Calculated properties

Measurements on Ba3Si6O12N2 (P-3) find an optical gap of 5.25 eV (powder, Tauc plot with exponent 1/2, diffuse reflectance). Ba₃Si₆O₁₂N₂ (P3̄, No. 147) was studied in r2SCAN0, where its computed bandgap equals 7.46 eV.

The (110) surface plane of Sr₄Mg₃ (I4/mmm, No. 139) was studied in r²SCAN, where its workfunction equals 2.76 eV.

Within r²SCAN, Ti₈O₁₅ (C2/m, No. 12) is found to have an incompressibility of 82 GPa.

CdPd₇BrF₁₅ (P1, No. 1) was studied in r2SCAN0, where its crystal density equals 6.39 g/cm³ and its formation energy with respect to competing phases equals 58 meV per atom.

Within HSE06+D3, BiHgF₈ (P1̄, No. 2) is found to have a computed minimum direct band gap of 3.12 eV, a bandgap calculated with spin–orbit coupling (SOC) of 2.96 eV, a crystal density of 5.58 g/cm³ and a formation energy with respect to competing phases of 30 meV per atom.

CuInHfS₄ (Imma, No. 74) was studied in r2SCAN+rVV10, where its incompressibility equals 87 GPa.

Within r²SCAN, Co₂ScO₂(BO₃) (Pbam, No. 55) is found to have an incompressibility of 172 GPa.

BaCHF₂ (P3̄, No. 147) was studied in r2SCAN+rVV10 (remark: no self-trapped carrier was found), where its EST (hole) equals 0.00 eV.

Interstitial H (Hᵢ) in La₃PdGa (Cmmm, No. 65) was studied in r²SCAN, where its interstitial hydrogen binding energy equals 1.04 eV, its volume change on inserting one H atom equals 8.2 Å³ and its change in total magnetization of the cell upon insertion of one H atom equals 0.00 μ_B.

The (120) surface plane of Ag₁₂Ge₆OS₁₂ (P1, No. 1) was studied in r²SCAN, where its surface energy per unit area equals 0.41 J/m².

LiPt₃ (Pm3̄m, No. 221) was studied in r²SCAN, where its magnetic moment per atom equals 0.00 μ_B/atom.

Within r²SCAN, Ho₂MgRu₂Si₃ (Cmcm, No. 63) (remark: 4f moments left out) is found to have a magnetic moment per atom of 0.00 μ_B/atom.

Within r²SCAN, a neutral N vacancy in Sc8Ti31RuN40 (P4/m) (N-rich) is found to have a defect formation energy of 0.68 eV.

The (221) surface plane of MgNiPdIn (F4̄3m, No. 216) (NM calculation) was studied in r²SCAN, where its surface energy per unit area equals 1.31 J/m².

Mn₄V₂O₉ (P3̄c1, No. 165) was studied in r2SCAN+U, where its crystal density equals 4.83 g/cm³.

NaLi₅MgTe₄ (Cmcm, No. 63) was studied in r2SCAN+rVV10, where its electron density-of-states effective mass equals 0.39 m_e, its m*_DOS,h equals 2.29 m_e, its smallest vertical gap to the next band up among states near the conduction band edge equals 0.26 eV, its lightest principal electron mass equals 0.32 m_e, its heaviest principal electron mass equals 0.49 m_e and its magnitude of the exchange splitting of the conduction band edge equals 0.00 eV.

Within r²SCAN, the (100) surface plane of Li₂CuAl (F4̄3m, No. 216) is found to have a surface energy per unit area of 1.05 J/m².

Within r2SCAN+U, NiTi11O24 (P2) is found to have a crystal density of 4.42 g/cm³ and a formation energy with respect to competing phases of 41 meV per atom.

Within r²SCAN, the (023) surface of V3Be2Si (Cmcm) is found to have a surface energy per unit area of 3.05 J/m².

Hf₂Ta₅Ge₂C₆ (P3̄m1, No. 164) was studied in r2SCAN+rVV10, where its magnetic moment per atom equals 0.00 μ_B/atom.

Li₁₇Zr₉N₁₇ (R3m, No. 160) was studied in r²SCAN, where its heat of formation equals -1.27 eV atom⁻¹.

Within r2SCAN+rVV10, Pb₂Y₇Bi₆CdTe₂₄ (R3m, No. 160) is found to have an incompressibility of 27 GPa.

Experiment gives CaTa2O6 (Pnma) a volume of 12.41 Å³/atom (diffraction). CaTa2O6 (R3) was studied in r²SCAN, where its atomic volume equals 13.1 Å3/atom.

Within r2SCAN+rVV10, Ga₁₀Se₁₃ (R3, No. 146) is found to have an incompressibility of 29 GPa.